- MnP-type nickel monogermanide: PET-MAD-S 1.6 (machine-learned potential) V/N 13 Å3/atom; vs experiment: volume = 13.40 Å³/atom (diffraction)
- trigonal Si<sub>3</sub>GeSn<sub>2</sub> in No. 156: PET-OMat-S (machine-learned potential) C<sub>44</sub> 23.30 GPa, Poisson's ratio ν<sub>H</sub> in the Hill approximation 0.319, Vickers hardness (empirical model) 3.337 GPa, v<sub>L</sub> (polycrystal) 4.408 km s⁻¹, S-wave velocity of the polycrystalline material 2.271 km s⁻¹, Θ<sub>D</sub> (elastic) 257.3 K
- CdHgZnTe3 in P3m1, +1.6% uniaxial strain along [11-20], other dimensions held: PBE mean nearest-neighbor separation 2.782 angstrom, minimum first-shell coordination distance d<sub>min</sub> of Te 2.683 angstrom, longest Te bond length in the first coordination shell 2.876 angstrom
- tetragonal Ga<sub>2</sub>AlAs<sub>3</sub> in No. 119: vdW-DF-cx theoretical direct band gap 0.716 eV
- orthorhombic SiC<sub>3</sub> in No. 44: PET-OMat-S (machine-learned potential) V/N 8 Å3/atom
- orthorhombic Fe<sub>4</sub>Co in No. 69, +2% [010] uniaxial strain: MACE-MPA-0 (machine-learned potential) elastic strain energy 4.141 meV atom⁻¹, applied uniaxial stress (σ > 0 for tension) 5.660 GPa
- hexagonal TaInS<sub>2</sub> in No. 187, uniaxial [1-100] strain of +1.5%, laterally clamped: PBEsol mean nearest-neighbor separation 2.540 angstrom, minimum first-shell coordination distance d<sub>min</sub> of In 2.800 angstrom, longest In bond length in the first coordination shell 2.800 angstrom
- monoclinic ordered Mg<sub>0.5</sub>Zn<sub>0.5</sub>WO<sub>4</sub> in No. 3, +2% equibiaxial strain in (001): MACE-MPA-0 (machine-learned potential) V/N 12 Å3/atom
- zirconium disulphide, nanosheet, ε<sub>biax</sub> = +1.5% in plane: HSE06@PBE theoretical direct band gap 2.283 eV
- hexagonal MgZn<sub>2</sub>O<sub>3</sub> in No. 186: PBEsol E<sub>form</sub> -1.9 eV atom⁻¹
- Al2B4N5As in Cm: r2SCAN+rVV10 theoretical bandgap 0.0 eV
- hexagonal RbVCl<sub>3</sub> in No. 194: LDA magnetic moment per atom 0.5 μ_B/atom